## Lu4Hf3N4S6 [Pm]
HSE results
volume per atom: 18 Å³ per atom

## Hf2CS2 [P-3m1]
r²SCAN+rVV10 results
volume per atom: 18 Å³ per atom

## Sr2ZnTeO6 [R-3m]
r²SCAN results
calculated energy band gap: 3.1 eV
experiment: Sr2ZnTeO6 (C2/m): band gap 4.14 eV (powder, 298 K, diffuse reflectance)

## Li5CuO4 [P2/c], nonmagnetic calculation
r²SCAN results
volume per atom: 9 Å³ per atom

## LiBi3O6 [R-3]
r²SCAN+D4 results
volume per atom: 14 Å³ per atom

## cubic K2SnBr6 [Fm-3m]
HSE results
calculated smallest direct gap: 2.16 eV

## Ta2W3Re2Ni2 [I4/mmm]
r²SCAN results
bulk modulus B_0: 297 GPa

## LiTl2InF6 [Fm-3m]
PBE0 results
enthalpy of formation: -2.4 eV per atom

## NbTeBr3 [P2/c]
HSE results
calculated smallest direct gap: 1.67 eV
calculated band gap in the presence of spin-orbit coupling: 1.54 eV

## AgMnF6 [P-1]
GGA-PBE results
max. atomic moment: 2.20 μB
saturation magnetic polarisation J_s: 0.21 T
magnetic energy difference ΔE = E_other − E_FM (lowest-energy other order): 27 meV per magnetic atom

## LiCa4MnRu2O12 [P21/c]
r²SCAN+U results
remark: the magnetic order is undecided
max. atomic moment: 2.55 μB
saturation magnetic polarisation J_s: 0.11 T
abs((N_↑ − N_↓)/(N_↑ + N_↓)) at E_F: 100 %
magnetic energy difference ΔE = E_other − E_FM (lowest-energy other order): -19 meV per magnetic atom

## Ir2MnAl [Pm-3m]
r²SCAN, by a search for non-collinear orders results
total magnetic moment allowing for noncollinear order: 0.00 μB per formula unit